{"formula": "SrCu2Sb2", "sg": "P4/nmm", "case": "(110) slab, t_film = 6.8 Å", "xc": "DFT (PBEsol)", "work function [eV]": 4.11}
{"formula": "Bi2Sb2S3Te3", "case": "neutral Te vacancy (site 2 of 3) in a sheet, 20-atom cell", "xc": "DFT (r2SCAN)", "calculated gap between filled and empty levels [eV]": 0.000}
{"formula": "In2AlAs3", "sg": "I-4m2", "case": "(100) slab, t_film = 4.2 Å", "xc": "DFT (PBEsol)", "ionization energy [eV]": 5.20}
{"formula": "V2SbTeS", "sg": "P2_1/m", "case": "(010) slab, t_film = 8.3 Å", "xc": "DFT (PBEsol)", "density of states within about 0.2 eV of the Fermi level [states/eV per atom]": 0.971}
{"formula": "ilmenite CdSnO3", "sg": "R-3", "xc": "hybrid DFT (HSE06)", "calculated band gap [eV]": 2.74, "experiment": "band gap = 3.07 eV (ilmenite)"}
{"formula": "orthorhombic PtSi", "sg": "Pnma", "case": "palladium-for-platinum substitution (Pd_Pt), 25% Pd doping, -2% biaxial strain in the (001) plane", "xc": "LAK", "density of states within about 0.4 eV of the Fermi level [states/eV per atom]": 0.264}
{"formula": "rock-salt CdO", "xc": "MACE-MPA-0 (machine-learned potential)", "volume [Å³ per atom]": 13.6, "experiment": "volume = 12.94 Å³/atom (diffraction)"}
{"formula": "Nb2O5", "sg": "Pmmn", "case": "(100) slab, t_film = 9.5 Å", "xc": "PBE0@PBE", "calculated band gap [eV]": 4.73, "experiment": "bulk Nb2O5 (amorphous): band gap = 3.4 eV"}
{"formula": "PbBr2", "sg": "Pnma", "case": "sheet, 1 layer", "xc": "rev-vdW-DF2", "cleavage energy [J/m²]": 0.16}
{"formula": "WMoGeSi3", "sg": "Amm2", "case": "neutral W-on-Ge antisite, 36-atom cell, from the pure elements", "xc": "DFT (PBE)", "formation energy [eV]": 2.92}
{"formula": "RuAl2", "sg": "I4/mmm", "case": "(100) slab, t_film = 15.6 Å", "xc": "DFT (PBE)", "remark": "doubtful: it includes the strain energy of another functional's geometry", "surface energy [J/m²]": 2.44}
{"formula": "NaLiCdSiO4", "sg": "Pmm2", "xc": "DFT (PBE)", "remark": "doubtful: it includes the strain energy of another functional's geometry", "formation energy [eV per atom]": -1.71}
{"formula": "CdInGaSe4", "sg": "I-4", "xc": "DFT (PBE)", "density [g/cm³]": 5.121, "mean distance to the nearest neighbour [Å]": 2.518, "lattice constant a [Å]": 5.861, "lattice constant c [Å]": 11.57, "mean distance from Ga to its 4 nearest neighbours [Å]": 2.458, "mean distance from In to its 4 nearest neighbours [Å]": 2.642}
{"formula": "LaY", "sg": "R3m", "case": "(11-20) slab, t_film = 5.5 Å", "xc": "DFT (PBEsol)", "density of states within about 0.2 eV of the Fermi level [states/eV per atom]": 2.011}
{"formula": "ε-HfH2", "sg": "I4/mmm", "case": "(100) slab, t_film = 8.7 Å", "xc": "LDA (VWN)", "density of states within about 0.2 eV of the Fermi level [states/eV per atom]": 0.380}
{"formula": "ZrSeTe", "sg": "P3m1", "case": "2D slab, number of layers: 2", "xc": "PBE+D3(BJ)", "remark": "doubtful", "work function [eV]": 4.89}
{"formula": "Ni3Fe", "sg": "I4/mmm", "case": "(100) surface, 5.2 Å film", "xc": "DFT (PBEsol)", "work function [eV]": 4.86}
{"formula": "In3Ga3PAs5", "sg": "R3", "case": "cadmium-for-indium substitution (Cd_In) (site 3 of 3), 1/12 substitution", "xc": "DFT (PBE)", "calculated gap between filled and empty levels [eV]": 0.000}
{"formula": "Ti5NbN6", "sg": "P-3m1", "case": "Hf substituting for Nb, 1 in 4", "xc": "PET-OMat-S (machine-learned potential)", "substitution energy [eV]": -1.65}
{"formula": "YInAlN3", "sg": "P3m1", "case": "silicon-for-nitrogen substitution (Si_N) (next to 3 Al and 3 Y), 1/12 substitution", "xc": "DFT (LDA)", "remark": "doubtful", "net spin moment of the cell [μB]": 0.251, "largest spin moment on one atom [μB]": 0.036}
{"formula": "AgCu5Sn2", "sg": "Pmm2", "xc": "DFT (r2SCAN)", "density of states within about 0.4 eV of the Fermi level [states/eV per atom]": 0.241}
{"formula": "Cd2HgZnS4", "sg": "P3m1", "xc": "MACE-MPA-0 (machine-learned potential)", "shear modulus (Hill average) [GPa]": 16.70, "Young's modulus (Hill average) [GPa]": 45.27, "elastic constant C11 [GPa]": 72.85, "elastic constant C12 [GPa]": 43.09, "elastic constant C13 [GPa]": 35.21, "elastic constant C33 [GPa]": 97.83}
{"formula": "rock-salt SiC", "sg": "Fm-3m", "case": "(001) slab, t_film = 12.2 Å", "xc": "PET-OMat-S (machine-learned potential)", "surface energy [J/m²]": 1.21, "experiment": "SiC (phase not stated): mean surface energy = 2.8 J/m² (ceramic)"}
{"formula": "AlGaO3", "sg": "R3c", "case": "(11-20) slab, t_film = 4.9 Å", "xc": "DFT (LDA)", "surface energy [J/m²]": 1.96}